Computed values

crystal; symmetry; system; observed; method; remark; result
Mn-Co compound Mn5Co; Cmmm; -; -; PBEsol; doubtful; "lattice parameter along the a axis 3.488 Å; unit-cell parameter b 10.59 Å; lattice parameter c 3.437 Å; mass density 8.725 g/cc; average nearest-neighbor distance 2.433 Å; smallest interatomic separation 2.425 Å"
iron zinc tin oxide FeZnSnO4; Imma; -; -; r²SCAN; -; "lattice parameter along the a axis 5.968 Å; unit-cell parameter b 6.270 Å; lattice parameter c 8.790 Å"
Ti-Ta-Sn compound Ti2TaSn; P42/mmc; Mn_Ti center, substituted fraction x = 1/16; -; r²SCAN; -; "lattice parameter along the a axis 5.235 Å; lattice parameter c 5.289 Å; average bond length at the dopant site (14 nearest neighbors) 3.064 Å"
Sr-Mg-Sn compound SrMg2Sn4; P-1; Ge_Sn center (site 4 of 4), substituted fraction x = 1/16; -; r²SCAN; -; "lattice parameter along the a axis 6.463 Å; unit-cell parameter b 6.927 Å; lattice parameter c 9.053 Å; average bond length at the dopant site (12 nearest neighbors) 3.289 Å; ΔV_atom/V_atom -1.317 %"
At1 La1 Ni1 O6; P312; -; -; r²SCAN; -; "lattice parameter along the a axis 5.296 Å; lattice parameter c 5.194 Å"
Ca-Zn-In-Ga compound Ca2Zn3InGa4; P-4m2; -; -; r²SCAN; -; "lattice parameter along the a axis 4.231 Å; lattice parameter c 11.10 Å"
CrZrTaC3; Imm2; Si substituting for C (site 3 of 3), 1 in 15; -; PBEsol; -; "lattice parameter along the a axis 3.166 Å; unit-cell parameter b 4.573 Å; lattice parameter c 9.200 Å; ΔV_atom/V_atom 2.577 %"
Hg2 Se4 Te1 Zn3; Cm; -; -; r²SCAN; -; "lattice parameter along the a axis 7.289 Å; unit-cell parameter b 4.208 Å; lattice parameter c 17.48 Å"
chalcopyrite copper indium disulfide; -; Mo_Cu center, Mo doping level: 25%; -; r²SCAN; -; "lattice parameter along the a axis 5.651 Å; lattice parameter c 11.11 Å; average bond length at the dopant site (4 nearest neighbors) 2.298 Å; ΔV_atom/V_atom 4.480 %"
Sr2MoO5; C2/m; Cr substituting for Mo, 1 in 4; -; r²SCAN; -; "lattice parameter along the a axis 12.51 Å; unit-cell parameter b 6.300 Å; lattice parameter c 7.070 Å; average bond length at the dopant site (4 nearest neighbors) 1.647 Å; ΔV_atom/V_atom -1.322 %"
C15 PuRu2; -; -; a = 7.476 Å (X-ray diffraction); PBEsol; -; lattice parameter along the a axis 7.394 Å
Hf-Ir-Al compound Hf2IrAl3; R-3m; -; -; r²SCAN; -; "lattice parameter along the a axis 5.225 Å; lattice parameter c 12.64 Å"